Computed values

crystal & space group & case & method & remark & result & observed \\
\hline
PtPd3SiGe3 & Pm & - & GGA-PBE & - & mean distance between the palladium site and the 10 closest atoms 2.745 Å & - \\
Al4TeSeS2 & P3m1 & - & r²SCAN+D3(BJ) & - & hole effective mass (harmonic mean over directions) 0.313 m₀ & - \\
lutetium niobate & P-4m2 & at 4 GPa & PW91 & doubtful & electron band mass 0.59 m₀ & - \\
Ba2Sb & I4/mmm & - & AM05 & - & near-Fermi-level density of states (DOS, window half-width ≈ 0.2 eV) 0.667 states/eV per atom & - \\
tungsten trisulphide & Pm-3m & - & GGA-PBE & - & V/N 25.7 Å^3/atom & - \\
rock-salt zirconium mononitride & - & -1% biaxial strain in the (001) plane & GGA-PBEsol & - & density 7.534 g/cm^3; mean distance to the closest neighbouring atom 2.253 Å; min. N–1NN distance 2.253 Å; maximum first-shell bond length around nitrogen 2.285 Å; relative change in the (001) interplanar spacing 0.392 % & unstrained ZrN (cubic, Fm-3m): density 7.09 g/cm³ (298 K) \\
ZrTa8AlC6 & P-6m2 & - & MACE-MPA-0 (machine-learned potential) & - & V/N 13.1 Å^3/atom & - \\
Sn5Si3 & P3m1 & -0.75% biaxial strain in the (0001) plane & GGA-PBEsol & - & near-Fermi-level density of states (DOS, window half-width ≈ 0.2 eV) 0.167 states/eV per atom; E_strain 1.001 meV per atom; mean in-plane stress σ∥ (positive = tensile) -0.765 GPa & - \\
AuCuAl4 & Cccm & +2.4% uniaxial strain along [100], other dimensions held & EAM (force field) & - & E_strain 3.048 meV per atom; uniaxial normal stress (compression negative) 2.343 GPa & - \\
Pb2NbTiO6 & R3m & - & r2SCAN meta-GGA & - & density 8.407 g/cm^3; mean distance to the closest neighbouring atom 2.120 Å; lattice constant a 5.658 Å; c 13.92 Å; mean distance between the niobium site and the 6 closest atoms 2.013 Å & - \\
sodium chromium disulfide & P-3m1 & - & GGA-PBEsol & - & calculated band gap 0.90 eV & - \\
InGaN2 & P63mc & at 2 GPa & GGA-PBEsol & - & calculated min. direct gap 0.279 eV & In0.5Ga0.5N (alloy, wurtzite, P63mc): band gap 1.75 eV (film, 295 K, optical absorption) \\
Li3Cu3PAs & P3m1 & - & MACE-MPA-0 (machine-learned potential) & - & V/N 14.1 Å^3/atom & - \\
titania & P3121 & -1% biaxial strain in the (0001) plane & GFN1-xTB (tight binding) & - & E_strain 0.636 meV per atom; mean in-plane stress σ∥ (positive = tensile) -0.595 GPa & - \\
ScAsSe2Te & - & isolated sheet, on the lattice of ScSbSe2Te & MS2 & doubtful & IP 5.00 eV & - \\
platinum diselenide & - & isolated sheet, +4.8% biaxial strain in its plane & r2SCAN meta-GGA & - & CBM depth below vacuum 4.65 eV & - \\
rock-salt HfN & Fm-3m & -2.4% biaxial strain in the (001) plane, other dimensions held & GGA-PBE & - & mean distance to the closest neighbouring atom 2.213 Å; min. N–1NN distance 2.213 Å; maximum first-shell bond length around nitrogen 2.267 Å & - \\
TaNbC2 & P-6m2 & - & GGA-PBE & without LO-TO splitting & top zone-centre optical mode 670 1/cm & - \\
MgZnTe2 & P3m1 & +1.6% biaxial strain in the (0001) plane, other dimensions held & HSE03 & - & calculated min. direct gap 1.925 eV & - \\
lead metastannate & I4/m & - & GGA-PBE & - & formation energy from the elements -1.25 eV atom⁻¹ & - \\
NaMgAs & P4/nmm & -1.5% uniaxial strain along [100] & r2SCAN meta-GGA & without LO-TO splitting & top zone-centre optical mode 320 1/cm & - \\
demicheleite-(Br) (bismuth sulfide bromide) & - & -3% biaxial strain in the (100) plane & LDA (VWN) & - & calculated band gap 1.71 eV & unstrained BiSBr (SbSI type, Pnma): band gap 1.88 eV \\
alpha-magnesium metal & - & -0.8% biaxial strain in the (11-20) plane & EAM (force field) & without LO-TO splitting & top zone-centre optical mode 333 1/cm & unstrained Mg (hcp, P63/mmc): highest zone-centre phonon 241 cm⁻¹ (290 K, Γ3+ mode, from force-constant fit to measured phonon data) \\
Ba2BiTaO6 & Fm-3m & - & HSE06@PBE & - & calculated band gap 3.75 eV & Ba2BiTaO6 (R-3): band gap 3.2 eV (film, 40 nm, optical absorption) \\